First-principles data

Q: What does DFT-PBEsol give for EuZnSi (P63/mmc)?
A: The density is 6.543 g/cm³, the mean distance to the nearest neighbour is 2.669 Å, the lattice constant a is 4.189 Å, the lattice constant c is 8.197 Å and the mean distance from the Eu site to its 12 nearest neighbours is 3.170 Å.
In experiments on it, a = 4.302, c = 8.616 Å (diffraction).

Q: What does DFT (LDA) give for AgPdAl₂ (Fm3̄m, no. 225)?
A: The theoretical band gap is 0.00 eV.

Q: What does SOGGA give for ZnIn₂GeN₄ (I4̄2m, no. 121)?
A: The volume is 13.2 Å³ per atom.

Q: What does hybrid DFT (HSE06) give for Pt₃Ge (I4/mcm, no. 140)?
A: The volume is 15.1 Å³ per atom.

Q: What does hybrid DFT (HSE06) give for Cd₃Zn₃S₂Te₄ (Cm, no. 8) ((001)-plane biaxial strain: +1%)?
A: The theoretical smallest direct gap is 1.055 eV, the energy relative to the unstrained cell is 1.609 meV/atom and the mean in-plane stress, positive in tension is 0.884 GPa.

Task: estimate the DFT-PBEsol result for Mg₄CdS₅ (R3m, no. 160).
Answer: elastic constant C13 40.67 GPa, elastic constant C33 94.92 GPa, elastic constant C44 15.62 GPa, Poisson's ratio (Hill average) 0.361, longitudinal speed of sound in a polycrystal 5.568 km/s and transverse speed of sound in a polycrystal 2.593 km/s

Q: What does DFT (r2SCAN) give for silver plumbite (C2/c, no. 15) ((010)-plane biaxial strain: -2.4%)?
A: The volume is 17.4 Å³ per atom.
Experimentally, unstrained Ag2PbO2 (C2/c) has a volume of 17.30 Å³/atom (diffraction).

Q: What does MS0 give for Li2BaCaSb2 (P-3m1)?
A: The formation energy is -1.01 eV per atom.

Q: What does rev-vdW-DF2 give for elemental ruthenium?
A: The lowest optical phonon at the zone centre (negative if imaginary) is 196.6 cm⁻¹.

Task: estimate the r2SCAN-L result for Y₄Se₃S (Pm3̄m, no. 221) (remark: doubtful: the k-mesh, or the interpolation on it, may be too coarse).
Answer: density of states within about 0.2 eV of the Fermi level 0.471 states/eV per atom

Q: What does DFT (r2SCAN) give for Zr₃GaC (Pm3̄m, no. 221)?
A: The formation energy is -0.65 eV per atom.

Q: What does PET-OMAD-S (machine-learned potential) give for GaAl₃As₂PSb (Pm, no. 6)?
A: The lowest optical phonon at the zone centre (negative if imaginary) is 49.43 cm⁻¹.

Q: What does DFT (LDA) give for Ba₂CrNbS₆ (Fm3̄m, no. 225) (remark: not the ground state; doubtful: it includes the strain energy of another functional's geometry)?
A: The formation energy is -1.56 eV per atom.

Q: What does DFT-PBEsol give for TiPt₅P (P4/mmm, no. 123) (at the lattice parameters of ScPt₅P)?
A: The theoretical band gap is 0.00 eV.

Task: estimate the HSE12s+SOC result for SrHfNb₂O₈ (C2/m, no. 12).
Answer: theoretical band gap 6.03 eV

Task: estimate the DFT-PBEsol result for V₂Mo₃ (R3̄m, no. 166).
Answer: bulk modulus 248 GPa

Q: What does Tersoff (force field) give for 2H-carborundum ((112̄0)-plane biaxial strain: +1.6%)?
A: The energy relative to the unstrained cell is 8.618 meV/atom and the mean in-plane stress, positive in tension is 8.603 GPa.

Q: What does DFT-PBEsol give for Mg3Zn3S2Se2Te2 (P1)?
A: The formation energy is -0.85 eV per atom.

Q: What does rev-vdW-DF2 give for BaPtGa2 (R-3m)?
A: The density of states within about 0.2 eV of the Fermi level is 0.809 states/eV per atom and the mean Fermi velocity is 4.454 10⁵ m/s.

Task: estimate the B1WC result for CdHgTe₂ (P3m1, no. 156).
Answer: theoretical smallest direct gap 0.669 eV

Task: estimate the rVV10 result for RuNO₂F₆ (Cmmm, no. 65) (under 4.5 GPa pressure) (remark: doubtful: it relaxed to a cell whose proportions differ from the given one's by over 8%).
Answer: magnetic moment 0.30 μB per atom

Q: What does DFT-PBEsol give for Pb₂CdS₂Se (P3̄m1, no. 164) (under 3 GPa pressure)?
A: The lowest optical phonon at the zone centre (negative if imaginary) is 55.97 cm⁻¹, the mean lattice thermal conductivity at 300 K is 1.556 W/(m K), the lattice thermal conductivity across the c axis at 300 K is 1.430 W/(m K), the lattice thermal conductivity along the c axis at 300 K is 1.808 W/(m K) and the mean lattice thermal conductivity at 300 K with a single isotope of each element is 1.559 W/(m K).

Q: What does OFR2 give for Ti₂Se (P6₃/mmc, no. 194) ((0001)-plane biaxial strain: -1.2%)?
A: The density of states within about 0.2 eV of the Fermi level is 0.593 states/eV per atom, the energy relative to the unstrained cell is 3.543 meV/atom and the mean in-plane stress, positive in tension is -2.560 GPa.

Q: What does DFT (r2SCAN) give for V5Fe2Ru (Cmmm) (remark: doubtful)?
A: The spin polarisation near the Fermi level is 14.24 % and the largest spin moment on one atom is 2.289 μB.

Q: What does DFT-PBEsol give for Cu₂STe (P4̄m2, no. 115) ((100)-plane biaxial strain: +2.4%, cell clamped out of plane)?
A: The electron-phonon coupling constant λ is 0.459 and the electrons' mean free path at 300 K is 6.355 nm.

Task: estimate the AM05 result for V₆CoSe₂ (P6̄2m, no. 189) (at the lattice parameters of Ti₆CoSe₂).
Answer: magnetic moment 0.04 μB per atom

Q: What does PET-OMat-S (machine-learned potential) give for MgZnSn₂As₄ (I4̄, no. 82) ((100)-plane biaxial strain: +1%) (remark: without LO-TO splitting)?
A: The highest zone-center phonon is 285 cm⁻¹.

Task: estimate the LAK result for TaWMo₂C₄ (Pmm2, no. 25).
Answer: formation energy -0.16 eV per atom

Task: estimate the rSCAN result for KIn₂F₇ (Cmmm, no. 65).
Answer: theoretical band gap 4.75 eV

Q: What does BEEF-vdW give for Sr₅Se₄Te (Immm, no. 71) (uniaxial [001] strain of +1.2%)?
A: The volume is 33.5 Å³ per atom.

Task: estimate the MACE-MPA-0 (machine-learned potential) result for MgPt2Cd (I4/mmm).
Answer: lowest optical phonon at the zone centre (negative if imaginary) 93.23 cm⁻¹

Task: estimate the hybrid DFT (HSE06) result for stannite Cu2HgSiTe4 (I-42m).
Answer: volume 28.2 Å³ per atom